Simulation summary

Calculations on cubic PdFe7 (Im-3m, no. 229) with r2SCAN yield a V/N of 12.3 Å^3/atom.
Calculations on tetragonal ZnTiSb (P4/nmm, no. 129) with r2SCAN+SOC yield a V/N of 19.3 Å^3/atom.
Calculations on orthorhombic AlCuRu (Fmmm, no. 69) with r2SCAN yield a V/N of 13.3 Å^3/atom.
Calculations on monoclinic MoTiGe2Si2 (C2, no. 5) with PBEsol yield a V/N of 14.3 Å^3/atom.
Calculations on orthorhombic ordered Hf0.5Ti0.5Nb4 (Cmmm, no. 65) ((010) biaxial strain, ε = +4.5%) with PET-MAD-S 1.6 (machine-learned potential) yield a V/N of 19.1 Å^3/atom.
Calculations on Mo2InGaO8 (Imm2) with SevenNet-l3i5 (machine-learned potential) yield a V/N of 11.9 Å^3/atom.
With WC, we obtain for tetragonal Li2Sr2SiGe (P4mm, no. 99) a V/N of 24.0 Å^3/atom.
Calculations on Heusler TiRu2Al (Fm-3m) with PBEsol yield a V/N of 13.7 Å^3/atom.
Calculations on orthorhombic SnAg2Se3 (Imm2, no. 44) with r2SCAN yield a V/N of 27.9 Å^3/atom.
With PBEsol, we obtain for V2MoSi (Ama2) a V/N of 13.1 Å^3/atom.
With r2SCAN+D3(BJ), we obtain for orthorhombic N (nitrogen) (Immm, no. 71) (remark: doubtful: two programs disagree under rev-vdW-DF2) a V/N of 19.5 Å^3/atom.
With r2SCAN+D3(BJ), we obtain for tetragonal MoOCl4 (molybdenum oxytetrachloride) (I4, no. 79) a V/N of 23.3 Å^3/atom.
Calculations on trigonal Al2SrC2 (P-3m1, no. 164) ((0001) biaxial strain, ε = +0.8%) with LDA yield a V/N of 13.8 Å^3/atom.
Calculations on orthorhombic Mg2OS (Pmmn, no. 59) ((001) biaxial strain, ε = +1.6%) with r2SCAN yield a V/N of 14.1 Å^3/atom.
With vdW-DF3-opt2, we obtain for Pb4Se2STe (Cm) a V/N of 29.7 Å^3/atom.
Calculations on Hf2TaSe2Te4 (P3m1) with rVV10 yield a V/N of 28.2 Å^3/atom.
With HSE06, we obtain for cubic V8N (Fm-3m, no. 225) a V/N of 12.5 Å^3/atom.
Calculations on tetragonal Rh2ZrSr (P4/mmm, no. 123) with PBEsol yield a V/N of 19.7 Å^3/atom.
Calculations on YNiIn2 (Cmcm) with PBEsol yield a V/N of 20.0 Å^3/atom. In the lab, it shows a volume of 20.52 Å³/atom (diffraction).
With r2SCAN+D3(BJ), we obtain for trigonal KFr2Br3 (P-3m1, no. 164) a V/N of 45.0 Å^3/atom.
Calculations on tetragonal Ga4Ta2Zr (I4/mmm, no. 139) with MACE-MPA-0 (machine-learned potential) yield a V/N of 17.1 Å^3/atom.
With LDA, we obtain for tetragonal NiZnP (I4/mmm, no. 139) a V/N of 12.4 Å^3/atom.
Calculations on tetragonal TaSb2 (tantalum diantimonide) (P4/nmm, no. 129) with vdW-DF-cx yield a V/N of 22.5 Å^3/atom.
With PET-OMat-S (machine-learned potential), we obtain for tetragonal PdSr2Ba2 (P4/mmm, no. 123) a V/N of 49.2 Å^3/atom.
With r2SCAN, we obtain for Mg3Cd3Se2Te4 (P3m1) a V/N of 32.0 Å^3/atom.
With PET-OMat-S (machine-learned potential), we obtain for tetragonal ordered Si0.5Ge0.5O2 (I4_1md, no. 109) a V/N of 8.9 Å^3/atom.
Calculations on cubic C (carbon) (Fd-3m, no. 227) (under uniaxial strain of -2.4% in the [111] direction) with MS0 yield a V/N of 5.5 Å^3/atom. As measured, unstrained C (Fd-3m) has a volume of 5.67 Å³/atom (293 K, diffraction).
Calculations on tetragonal Tl3CuAs2Se2 (P-4m2, no. 115) with PBEsol yield a V/N of 27.7 Å^3/atom.
Calculations on cubic InAg2Ca (Fm-3m, no. 225) (pressure: 6 GPa) with PBEsol yield a V/N of 19.2 Å^3/atom.
Calculations on BaPdAg2 (R-3m) with PBEsol yield a V/N of 25.0 Å^3/atom.
Calculations on B1 aluminum nitride ((110) biaxial strain, ε = -2%) with MEAM (force field) yield a V/N of 8.3 Å^3/atom. Experiment gives unstrained AlN (P63mc) a volume of 10.43 Å³/atom (diffraction).
Calculations on orthorhombic ordered Ba0.25Ca0.75Se (Cmmm, no. 65) with r2SCAN yield a V/N of 28.8 Å^3/atom.